Q: What does GW (G0W0 from r2SCAN) give for rhombohedral SSeSn [R3m, No. 160]?
A: The calculated widest band gap in the vicinity of the Fermi level is 1.426 eV and the calculated highest occupied to lowest unoccupied eigenvalue gap is 1.426 eV.
In experiments on SSeSn (alloy, P-3m1), the band gap is 1.59 eV (nanostructure, diffuse reflectance).